C10H16B2N2O2 (C2/c): calculated and measured properties

Volume: calculated: r2SCAN+rVV10 8.65 Å³/atom | lab: 9.24 Å³/atom (173 K, diffraction)